Benchmark for C12N2Br2F8 (P21/c)

Volume: calculated: r²SCAN+rVV10 12.99 Å³/atom; r²SCAN+D4 13.38 Å³/atom | measured: 13.56 Å³/atom (100 K, diffraction)